compound & space group & case & method & remark & result & observed \\
\hline
InFeF6 & P-1 & -0.5% uniaxial strain along [11-20] & HSE06 & doubtful: two programs disagree under PBEsol & lattice parameter along the a axis 5.443 Å; lattice parameter b 5.455 Å & - \\
GaInS$_{5}$Te & P1, No. 1 & - & r2SCAN & doubtful: two programs disagree under PBEsol & lattice parameter along the a axis 6.555 Å; cell parameter along the c axis 6.892 Å; mean interatomic distance between gallium and its 4 nearest neighbouring atoms 2.288 Å & - \\
HfNV$_{2}$ & P4/nmm, No. 129 & - & r2SCAN & - & lattice parameter along the a axis 3.172 Å; cell parameter along the c axis 10.13 Å; density 9.592 g/cm3; mean nearest-neighbor separation 2.217 Å & - \\
tetragonal CaO$_{4}$W & - & - & HSE06 & - & lattice parameter along the a axis 5.262 Å; cell parameter along the c axis 11.41 Å; density 6.055 g/cm3; mean nearest-neighbor separation 1.893 Å; d$_{min}$(O–first shell) 1.780 Å; maximum first-shell O–neighbour separation r$_{max}$ 1.780 Å & a = 5.24, c = 11.35 Å (scheelite, powder, XRD), density 6.1 g/cm³ (scheelite, specific gravity) \\
C$_{3}$SiTiV & P3m1, No. 156 & - & r2SCAN & - & lattice parameter along the a axis 3.162 Å; cell parameter along the c axis 8.027 Å; density 3.893 g/cm3; mean nearest-neighbor separation 1.924 Å; d$_{min}$(Ti–first shell) 2.003 Å; maximum first-shell Ti–neighbour separation r$_{max}$ 2.111 Å & - \\
BiLiOSe & P4/nmm, No. 129 & - & r2SCAN & - & lattice parameter along the a axis 3.974 Å; cell parameter along the c axis 9.003 Å; density 7.263 g/cm3; mean nearest-neighbor separation 2.435 Å; d$_{min}$(O–first shell) 2.335 Å; maximum first-shell O–neighbour separation r$_{max}$ 2.335 Å & - \\
Li & Im$\bar{3}$m, No. 229 & - & PBEsol & - & lattice parameter along the a axis 3.435 Å; density 0.569 g/cm3; mean nearest-neighbor separation 2.975 Å; mean interatomic distance between lithium and its 8 nearest neighbouring atoms 2.975 Å & a = 3.491 Å (bcc, 0 K), density 0.5326 g/cm³ (single crystal, 298 K) \\
MnS$_{2}$ & R$\bar{3}$m, No. 166 & - & r2SCAN+rVV10 & - & lattice parameter along the a axis 3.353 Å; cell parameter along the c axis 17.25 Å; density 3.531 g/cm3; mean nearest-neighbor separation 2.337 Å; mean interatomic distance between manganese and its 6 nearest neighbouring atoms 2.337 Å & MnS2 (Pa-3): density 3.46 g/cm³ \\
O$_{3}$S & P2$_{1}$/c, No. 14 & +2.25% isotropic strain within the (001) plane & r2SCAN+D3(BJ) & - & lattice parameter along the a axis 6.236 Å; lattice parameter b 4.137 Å; cell parameter along the c axis 8.930 Å; density 2.479 g/cm3; mean nearest-neighbor separation 1.464 Å; d$_{min}$(O–first shell) 1.408 Å & O3S (P21/c): a = 6.2, b = 4.06, c = 9.31 Å (X-ray diffraction, on the paper's own axes); unstrained O3S (asbestos-like form, P21/c): density 2.42 g/cm³ \\
Be$_{2}$P$_{4}$SiSn & I$\bar{4}$, No. 82 & +2% isotropic strain within the (001) plane & r2SCAN & - & lattice parameter along the a axis 5.367 Å; cell parameter along the c axis 10.38 Å; density 3.207 g/cm3; mean nearest-neighbor separation 2.248 Å; d$_{min}$(P–first shell) 2.191 Å; maximum first-shell P–neighbour separation r$_{max}$ 2.504 Å & - \\
In$_{4}$PdZn & P4/mmm, No. 123 & - & r2SCAN & - & lattice parameter along the a axis 4.538 Å; cell parameter along the c axis 6.511 Å; density 7.816 g/cm3; mean nearest-neighbor separation 2.779 Å & - \\
Al$_{3}$BP$_{4}$ & Pmm2, No. 25 & - & HSE06 & - & lattice parameter along the a axis 3.665 Å; lattice parameter b 7.434 Å; cell parameter along the c axis 5.301 Å; density 2.479 g/cm3; mean nearest-neighbor separation 2.182 Å & - \\